Crystal & Symmetry & System & lab value & Theory & Remark & Magnetic moment [μB per atom] \\
\hline
CoRh₂W & Ama2, #40 & - & - & AM05 & - & 0.13 \\
Co₄NiPt & Pmm2, #25 & - & - & HSE06 & - & 1.57 \\
CoPt₃ & P4/nmm, #129 & - & Co0.25Pt0.75 (Pm-3m): saturation moment per atom 0.7 μB & HISS & - & 0.90 \\
hexagonal cesium nickel trifluoride & - & ferromagnetic configuration & CsNiF3 (phase not stated): saturation moment per atom 0.12 μB (4.2 K, not the form ordering near 2.7 K) & r²SCAN & - & 0.40 \\
Ag₂BaMnS₄ & I222, #23 & shear strain of +0.75% between the [001] and [100] directions & - & optB88-vdW & - & 0.39 \\
Bi₂PdU & P4/nmm, #129 & - & - & HSE06 & - & 0.00 \\
Co₂FeMnNi & Fmm2, #42 & +1.2% equibiaxial strain in (001) & - & r²SCAN & - & 1.99 \\
Mn₃Pt & Pm3̄m, #221 & 120° magnetic order & - & LDA & - & 0.00 \\
MnTe₄Zn₃ & R3m, #160 & parallel spin alignment & - & LDA+U & - & 0.62 \\
CoFe₅MnPt & Amm2, #38 & - & - & WC & - & 2.19 \\
Co₆FeGa₄Mn & I4/mmm, #139 & - & - & GGA-PBEsol & - & 0.79 \\
Cl₂CrF & Immm, #71 & - & - & HSE06 & - & 0.75 \\
FeNiPt₂ & P4/mmm, #123 & -0.75% equibiaxial strain in (001) & - & r²SCAN & - & 1.28 \\
Co₃Ir₄V & I4/mmm, #139 & - & - & GGA-PBEsol & - & 0.20 \\
Ta2MnPd9 & I4/mmm & I4/mmm order with 67% unlike pairs & - & r²SCAN & not the ground state & 0.42 \\
O₅Sr₂V₂ & Pmmm, #47 & - & - & HSE06 & - & 0.31 \\
Cu₂Mn₂O₆Te & C2/m, #12 & - & - & HSE06 & not the ground state & 0.73 \\
F₄Rb₂V & I4/mmm, #139 & spin spiral, turn angle 120° & - & LDA & - & 0.00 \\
Co₂FeNPt & P4/mmm, #123 & at 12 gigapascals & - & HSE12s & - & 1.51 \\
MnNi₁₂Pd₃ & P4/mmm, #123 & - & - & HISS & doubtful: the run may have ended in a false, metastable or unconverged electronic or spin state & 0.91 \\
AlMn₅Pb₂ & I4/mmm, #139 & - & - & PBEsol+SOC & - & 1.65 \\
AgCuMn₄Pt₂ & C222, #21 & +3% equibiaxial strain in (001), other strain components zero & - & HISS & doubtful: the result may have an error that comes from the set-up or the analysis & 0.04 \\
AlCoIrMn & P4/nmm, #129 & +2.4% axial strain in the [001] direction & - & HSE06 & - & 1.31 \\
UCu2Si2 & P4/nmm & - & UCu2Si2 (I4/mmm): saturation moment per atom 0.31 μB (single crystal, 4.2 K, magnetisation) & GGA-PBEsol & - & 0.44 \\
CrBrI2 & Amm2 & - & - & rVV10 & not the ground state & 0.75 \\
molybdenum tetrabromide & C2/m, #12 & -0.8% axial strain in the [001] direction & - & HSE06 & - & 0.20 \\
RbCuCoTe2 & I-4m2 & on the lattice of RbCuMnTe2 & - & HSE06 & - & 0.60 \\
AmIO & - & two-dimensional structure & - & rev-vdW-DF2+U+SOC & - & 1.89 \\
CoMnNi₂Pd₂ & P2/m, #10 & -1.5% axial strain in the [010] direction & - & HSE06 & doubtful: the cell isn't fully relaxed & 1.51 \\
Cu₂Ni₇ & P3̄1m, #162 & at 8 gigapascals & - & HSE06 & doubtful: the cells may be in different spin or electronic states, so their differences needn't come from the stated change & 0.60 \\
Co₄Fe₂MnPd₂ & P3m1, #156 & - & - & MS0 & - & 1.86 \\
anti-ThCr2Si2-type BiGd₂O₂ & - & -2% equibiaxial strain in (001) & - & HSE06 & - & 2.80 \\